Calculations on Ni₂PdPtSi₂ (P4mm, No. 99) with MACE-MPA-0 (machine-learned potential) yield a volume of 13 Å³ per atom.
Calculations on Ga₃InNAs₃ (Amm2, No. 38) with r2SCAN yield a volume of 21 Å³ per atom.
Calculations on Cd₅ZnS₄Se₂ (Cm, No. 8) with r2SCAN+D4 yield a theoretical energy gap of 1.4 eV.
With HSE06, we obtain for ZnMg₂BeTe₄ (P-42m, No. 111) a directionally averaged hole effective mass (harmonic mean) of 0.367 m_0, a Voigt–Reuss–Hill shear modulus of 19.94 GPa, an E_Hill of 52.05 GPa, a highest Γ-point phonon frequency of the simulation cell of 411.0 cm-1, a BeZn₃Te₄–BeMg₃Te₄ mixing energy (P-43m endmembers as reference) of 9.208 meV per atom and a νH of 0.305.
With rVV10, we obtain for Al₂PAs (R-3m, No. 166) (remark: doubtful: it includes the strain energy of another functional's geometry) an E_f of -0.2 eV atom⁻¹.
Calculations on Tl₂Pt₃Sr (P6/mmm, No. 191) with HSEsol+SOC (remark: without LO-TO splitting) yield a highest-frequency Γ mode without LO–TO splitting of 187 cm-1.
With DD-RSH-CAM, we obtain for Mg₄Cl₃FAt₄ (I-42m, No. 121) a theoretical min. direct gap of 3.300 eV.
Calculations on K₂SBr₆ (Fm-3m, No. 225) with WC yield a volume of 30 Å³ per atom.
With LDA, we obtain for RbHgScF6 (P312) (remark: doubtful: it includes the strain energy of another functional's geometry) an E_f of -3.0 eV atom⁻¹.
Calculations on SnAuTi₄C₂ (P-6m2, No. 187) (in the V₄AuSnC₂ lattice) with r2SCAN yield a near-Fermi-level density of states (DOS, window half-width ≈ 0.2 eV) of 0.585 states/eV per atom.
Calculations on Al₆AgLa (P4/mmm, No. 123) (in the SrAgAl₆ lattice) with r2SCAN+SOC yield a near-Fermi-level density of states (DOS, window half-width ≈ 0.2 eV) of 0.284 states/eV per atom.
With PET-OMAD-S+D3(BJ) (machine-learned potential), we obtain for Au₃Rb₂CsSb₂ (R-3m, No. 166) a bulk elastic modulus of 27 GPa.
Calculations on CdPt₅ (Cmmm, No. 65) with r2SCAN yield a near-Fermi-level density of states (DOS, window half-width ≈ 0.2 eV) of 0.881 states/eV per atom.
Calculations on Cs2HgGeSe4 (I-42m) with WC yield a me* of 0.48 m_0.
Calculations on Pd₂LaB₂C (I4/mmm, No. 139) with HSE06 yield a theoretical energy gap of 0.0 eV. Experimentally, it has a band gap of 0 eV (LuNi2B2C type, a metal, no gap).
With r2SCAN, we obtain for Ti₂TaSiC₄ (P3m1, No. 156) (-2.4% strain along the [0001] axis, no transverse cell relaxation) a lowest ω_opt(Γ) (< 0 if imaginary) of 83.56 cm-1.
With r2SCAN, we obtain for CaGeN (P4/nmm) (remark: doubtful) a (ρλ)_c of 122.6 10⁻¹⁶ Ω m².
With HSE06, we obtain for Sc2GeTe (P63/mmc) a volume of 23 Å³ per atom.
With HSE06, we obtain for AlCdGeN₃ (P2₁, No. 4) a theoretical energy gap of 2.9 eV.
With rev-vdW-DF2, we obtain for HgCl (I4/mmm) (remark: without LO-TO splitting) a highest-frequency Γ mode without LO–TO splitting of 255 cm-1. Measurements on HgCl (I4/mmm) find a highest zone-centre phonon of 270 cm⁻¹ (A1g symmetric Hg-Cl stretch, Raman).
Calculations on ZrHf₃O (Pm-3m, No. 221) with HSE06 yield a theoretical energy gap of 0.0 eV.
With SCAN+rVV10, we obtain for reidite (ZrSiO4) (I41/a) (at 15 GPa) a volume of 9 Å³ per atom. Measurements on ZrSiO4 (I41/a) at ambient pressure find a volume of 10.09 Å³/atom (diffraction).
Calculations on Al6PAs2Sb3 (P3m1) with PBEsol yield a lowest ω_opt(Γ) (< 0 if imaginary) of 33.84 cm-1, a mean κ_lat (T = 300 K) of 18.36 W m⁻¹ K⁻¹, a phonon thermal conductivity κph in the plane normal to c at 300 K of 22.06 W m⁻¹ K⁻¹ and a κl,avg (300 K, no isotope scattering) of 18.53 W m⁻¹ K⁻¹.
Calculations on WLuSr₂O₆ (C2/m, No. 12) with r2SCAN+D3(BJ) yield a volume of 13 Å³ per atom.